Formula  Symmetry  Case  observed  Functional  Remark  Result
tetragonal Hg2SiTe4  #121  -  -  HSE06  -  calculated smallest direct gap 1.436 eV; shear modulus (Hill average) 13.68 GPa; Young's modulus (Hill average) 34.69 GPa; elastic constant C11 39.40 GPa; elastic constant C12 13.43 GPa; elastic constant C13 20.97 GPa
TaMnIr6  P4/mmm  -  -  r2SCAN  doubtful  volume 14.5 Å³/atom
Sr2InBi5  I4/mmm  started as I4/mmm  -  HSE03  -  density of states within about 0.2 eV of the Fermi level 0.525 states/eV per atom
CdHg3S3Te  R3m  -  -  LDA  -  bulk modulus 61 GPa
tetragonal PdPt2Ni2Ru  #123  (001) biaxial strain, ε∥ = +2%, ε⊥ = 0  -  SCAN+rVV10  doubtful  density of states within about 0.2 eV of the Fermi level 1.049 states/eV per atom; spin polarisation near the Fermi level -48.38 %; largest spin moment on one atom 0.969 μB
NaPb4Ta3O12  Im-3m  -  -  HSE06  -  calculated band gap 3.37 eV
monoclinic CH8AsN3O4  #14  at p = 8 GPa  -  LDA  -  calculated smallest direct gap 3.863 eV
monoclinic AgSbS16F6  #15  -  -  r2SCAN+D3(BJ)  -  shortest distance from Sb to its first shell of neighbours 1.891 Å; longest distance from Sb to its first shell of neighbours 1.906 Å
tetragonal Al3Ni4W  #139  ε_[001] = -2%, uniaxial  -  PBEsol+DMFT  -  largest lasting moment of a d shell in the paramagnet 0.048 μB; largest instantaneous moment of a d shell 0.987 μB; mass enhancement of the quasiparticles 1.164
rhombohedral Sn6AgCo  #148  -  -  PET-OMat-S (machine-learned potential)  -  bulk modulus 50 GPa
cubic SrB6  #221  -  formation enthalpy -50.4 kcal/mol (298 K)  HSE06  -  formation energy -0.48 eV/atom
monoclinic Mg6Te5Se  #12  ε_[010] = -1.2%, uniaxial  -  TPSSh  -  calculated smallest direct gap 1.350 eV
monoclinic Sn4Cu3Ag9  #6  -  -  SevenNet-0 (machine-learned potential)  -  shear modulus (Hill average) 11.53 GPa; Young's modulus (Hill average) 33.02 GPa; Poisson's ratio (Hill average) 0.432; longitudinal speed of sound in a polycrystal 3.207 km/s; transverse speed of sound in a polycrystal 1.113 km/s; elastic Debye temperature 143.1 K
trigonal Sc3C2  #164  -  -  PET-MAD-S 1.6 (machine-learned potential)  doubtful: it relaxed to a cell whose proportions differ from the given one's by over 8%  elastic constant C44 68.30 GPa; Poisson's ratio (Hill average) 0.218
monoclinic Ni6AgCo  #10  -  -  EAM (force field)  -  volume 11.9 Å³/atom
Lu2S3  R-3m  -  -  HSE06+D3(BJ)  -  calculated smallest direct gap 3.501 eV; median energy of the optical transitions 6.841 eV
orthorhombic VTi3N4  #65  -  -  PET-OMAD-S (machine-learned potential)  -  shear modulus (Hill average) 155.8 GPa; Young's modulus (Hill average) 393.1 GPa; Poisson's ratio (Hill average) 0.262; longitudinal speed of sound in a polycrystal 9.178 km/s; transverse speed of sound in a polycrystal 5.213 km/s; elastic Debye temperature 827.3 K
Al2FeCu2  I4/mmm  -  -  r2SCAN  -  formation energy -0.23 eV/atom
cubic IrSb  #225  -  -  LDA  -  density of states within about 0.2 eV of the Fermi level 0.532 states/eV per atom; mean Fermi velocity 7.518 10⁵ m/s; energy relative to the P63/mmc structure 399.7 meV/atom
orthorhombic SnHg5Se4Te2  #25  -  -  MS-B86bl  doubtful: it includes the strain energy of another functional's geometry  formation energy 0.07 eV/atom
Ag2Mo2O7  P-1  +2% biaxial strain in the (100) plane  -  HSE06  -  longest distance from O to its first shell of neighbours 2.037 Å; strain normal to the (100) plane -1.939 %
tetragonal MnKF3  #140  ε_[001] = +1.5%, uniaxial  unstrained MnKF3 (Pm-3m): volume 14.68 Å³/atom (240 K, diffraction)  PET-OMat-S+D3(BJ) (machine-learned potential)  not the ground state  volume 15.1 Å³/atom
trigonal SnGa2Ir2  #164  -  -  PET-OMat-S (machine-learned potential)  -  formation energy -0.26 eV/atom
hexagonal V3CrC2N2  #187  -  -  MACE-MPA-0 (machine-learned potential)  without LO-TO splitting  highest zone-center phonon frequency 573 cm-1
monoclinic Cd2ZnCo2La4  #6  +1.5% (001) biaxial strain  -  PBEsol  -  calculated band gap 0.00 eV
Ni8AuInSn2  P3m1  at 16 GPa  -  HSE06  -  density of states within about 0.4 eV of the Fermi level 0.396 states/eV per atom
tetragonal HfBa2O4  #139  -0.5% (110) biaxial strain  -  HSE06@PBE  -  calculated band gap 4.97 eV
tetragonal SrSb4O6Br2  #139  -  -  rVV10  -  elastic constant C44 7.08 GPa; Poisson's ratio (Hill average) 0.315
monoclinic InRuO4  #14  (001) biaxial strain, ε∥ = +3%, ε⊥ = 0  -  r2SCAN  doubtful: the average over energy may be far from the value at the Fermi level itself, and can even change the other way  density of states within about 0.4 eV of the Fermi level 0.186 states/eV per atom
rhombohedral Mg3Cd4S2Se5  #160  +2.4% (11-20) biaxial strain  -  PBEsol  -  volume 21.3 Å³/atom
rhombohedral Ni3Pt2Pd3  #160  -  -  PBEsol+DMFT  -  calculated band gap 0.00 eV
tetragonal AgNb8  #139  -  -  r2SCAN+D3(BJ)-ATM  -  calculated band gap 0.00 eV